Formula; Space group; Case; Method; Remark; Volume [Å^3/atom]; measured
BaZn2Si2O7; Cmcm; -; DFT (PBEsol); -; 14; BaZn2Si2O7 (Cmc21): volume = 13.93 Å³/atom (diffraction)
inverse Heusler Mn2CoGe; F-43m, No. 216; -; DFT (r2SCAN); doubtful: the run may have ended in a false, metastable or unconverged electronic or spin state; 13; -
tetragonal CO2 (carbon dioxide); P4_2/mnm, No. 136; under 2 GPa pressure; DFT-LDA; -; 11; CO2 (Pa-3) at ambient pressure: volume = 14.82 Å³/atom (150 K, diffraction)
tetragonal La2IrIn8; P4/mmm, No. 123; uniaxial [110] strain of +1%; DFT (PBEsol); -; 25; unstrained La2IrIn8 (P4/mmm): volume = 24.79 Å³/atom (293 K, diffraction)
orthorhombic Pd3Ag2Pb; Cmmm, No. 65; -; DFT (r2SCAN); -; 17; -
orthorhombic VSiCSn; Pmm2, No. 25; -; DFT (r2SCAN); -; 18; -
trigonal SnPt4S3Se7; P3m1, No. 156; (0001)-plane biaxial strain: -2.25%; r2SCAN+D3(BJ); -; 21; -
Y2CBrCl; Cm; Cm order; rev-vdW-DF2; -; 23; -
tetragonal Ti3Pt12Cu; P4/mmm, No. 123; -; hybrid DFT (HSE06); -; 15; -
orthorhombic Cu4Cd2HfSnS8; Amm2, No. 38; uniaxial [100] strain of -1.6%; PET-MAD-S 1.6+D3(BJ) (machine-learned potential); -; 21; -
cubic Ti3Te; Pm-3n, No. 223; uniaxial [001] strain of +2%; DFT (PBEsol); -; 17; -
tetragonal Ir3Pt2Al5; P4/mmm, No. 123; (001)-plane biaxial strain: +2%; DFT-LDA; -; 14; -
orthorhombic CuW3; Immm, No. 71; -; EAM (force field); doubtful: it relaxed to a cell whose proportions differ from the given one's by over 8%; 15; -
monoclinic SrY2S4; P2/m, No. 10; -; hybrid DFT (HSE06); -; 27; -
rhombohedral Pb3Zn2Te5; R-3m, No. 166; -; PET-MAD-S 1.6 (machine-learned potential); -; 30; -
trigonal InGa2Sb3As6; P3m1, No. 156; -; PET-OMat-S (machine-learned potential); -; 30; -
tetragonal SbOBr (antimony oxybromide); P4/nmm, No. 129; (001)-plane biaxial strain: +4.5%; vdW-DF-cx; doubtful: it relaxed to a cell whose proportions differ from the given one's by over 8%; 20; -
orthorhombic Zr4N3; Cmmm, No. 65; (001)-plane biaxial strain: +2.4%; DFT (PBEsol); -; 14; -
rhombohedral MgLa2CoO6; R-3, No. 148; -; CHGNet 0.3.0 (machine-learned potential); -; 12; -
orthorhombic BiMoN3; Ama2, No. 40; uniaxial [100] strain of -1%; DFT (PBEsol); -; 15; -
rhombohedral Sc4IrCoFe2; R-3m, No. 166; -; MACE-MPA-0 (machine-learned potential); -; 16; -
L10 NiFe; -; -; DFT (PBEsol); not the ground state; 11; volume = 11.49 Å³/atom (diffraction)
tetragonal Sr2PbTiO6; P4mm, No. 99; -; MACE-MPA-0 (machine-learned potential); doubtful: it relaxed to a cell whose proportions differ from the given one's by over 8%; 15; -
orthorhombic VWCr4; Pmma, No. 51; -; DFT (PBEsol); -; 12; -